- Ti6AlInN2 (Fm-3m): HISS calculated bandgap energy 0.0 eV
- Au2Al3 (P-3m1): DFT (PBEsol) electronic density of states near the Fermi level (within about 0.2 eV) 0.283 states/eV per atom, elastic stiffness constant C11 166.1 GPa, elastic stiffness constant C12 113.0 GPa, elastic stiffness constant C13 76.24 GPa, elastic stiffness constant C33 127.9 GPa, elastic stiffness constant C44 15.21 GPa
- Ag2InGaSeTe3 (P1): hybrid DFT (HSE06) average volume per atom 31 Å3/atom
- Pb3Sn3S2Se4 (P-3m1), +2.25% uniaxial strain along [1-100]: PET-OMAD-S (machine-learned potential) average volume per atom 27 Å3/atom
- ScPO4 (P2/c): r2SCAN0 calculated minimum direct band gap 6.916 eV
- V2Ag5Au3 (Amm2): DFT (r2SCAN) D_calc 12.00 g/cm³, average nearest-neighbour interatomic distance 2.841 Å, unit-cell edge length a 4.080 Å, b 4.101 Å, length of lattice vector c 20.38 Å, average distance between Au and its 12 nearest neighbours 2.901 Å
- Ag2MgGeSe2Te2 (C2): DFT (r2SCAN) D_calc 5.232 g/cm³, average nearest-neighbour interatomic distance 2.540 Å, unit-cell edge length a 13.79 Å, b 6.093 Å, length of lattice vector c 6.065 Å, cell angle beta (conventional cell) 115.3 deg
- Ta4PdPt5 (Amm2): MACE-MPA-0 (machine-learned potential) average volume per atom 16 Å3/atom
- MgCdZn2S3Se (Cm): PET-OMAD-S (machine-learned potential) B_0 63 GPa
- CaHfIrAl (F-43m): PET-MAD-S 1.6 (machine-learned potential) B_0 115 GPa
- Ga2BP3 (P3m1), (0001)-plane biaxial strain: -0.75%: DFT (r2SCAN) average volume per atom 17 Å3/atom
- Tl2PbGeBr6 (R3): MS0 calculated bandgap energy 2.3 eV
- 3R-MoS2 (R3m): GW (G₀W₀@HSE06) calculated bandgap energy 1.5 eV
- HfTiPt2W2 (Imm2): optB86b-vdW calculated bandgap energy 0.0 eV
- ordered Cs0.5K0.5Br (R-3m): r2SCAN+SOC average volume per atom 42 Å3/atom
- Ba10CaLa (I4/mmm): WC electronic density of states near the Fermi level (within about 0.4 eV) 1.633 states/eV per atom
- SnPbGe4S2Te4 (Cm): DFT (r2SCAN) polycrystalline P-wave velocity 3.136 km/s, isotropic aggregate V_S 1.848 km/s, Debye temperature from elastic wave velocities 201.4 K
- SrPdSb (P63/mmc): hybrid DFT (HSE06) lowest zone-center optical phonon frequency (negative if imaginary) 51.32 cm^-1
- Cd2SnGeAs4 (I-4): r2SCAN+D3(BJ)-ATM (remark: doubtful: the gap is so narrow that the bands may be crossed or inverted) calculated minimum direct band gap 0.084 eV
- Li5H4F (R-3m): DFT (PBEsol) (remark: without LO-TO splitting) highest Γ-point phonon frequency 1107 cm^-1
- PtGe2 (Pnnm): DFT (PBEsol) average volume per atom 17 Å3/atom; vs measured: volume = 17.39 Å³/atom (diffraction)
- MgSnPAs (I212121): DFT (PBEsol) (remark: doubtful) mean electronic dielectric constant ε_∞ 10.63, mean long-wavelength refractive index 3.260
- Mg2ZnO3 (P3m1), external pressure of 6 GPa: DFT (PBEsol) average volume per atom 11 Å3/atom
- CsAgO2 (C2/c): r2SCAN+D3(BJ) formation energy from the elements -0.8 eV/atom